rock-salt PbSe [Fm-3m]
functional: PBEsol
modulus of rigidity (Hill average): 30.47 GPa
Hill Young's modulus E<sub>H</sub>: 76.97 GPa
elastic constant C<sub>11</sub>: 139.2 GPa
elastic constant C<sub>12</sub>: 11.55 GPa
elastic constant C<sub>44</sub>: 17.64 GPa
polycrystalline Poisson's ratio ν (Hill average): 0.263
experimental value: shear modulus = 25.4 GPa, Young's modulus = 65.2 GPa (300 K, from measured sound speeds, ultrasonic pulse-echo), C11 = 117.8 GPa (cubic, single crystal, 298 K), C12 = 19.3 GPa (300 K), C44 = 15.91 GPa (298 K), Poisson's ratio = 0.28

GaGeHf<sub>4</sub> [P4/nbm, #125], 1/1 superlattice
functional: rMS-RPBEl
calculated band gap E<sub>g</sub>: 0.00 eV

ZrI2Cl [Ama2]
functional: r2SCAN+D3(BJ)
volume per atom: 35.7 Å³/atom

As<sub>2</sub>Mg<sub>2</sub>Zn [P3m1, #156]
functional: LDA
remark: doubtful: it includes the strain energy of another functional's geometry
heat of formation: -0.47 eV/atom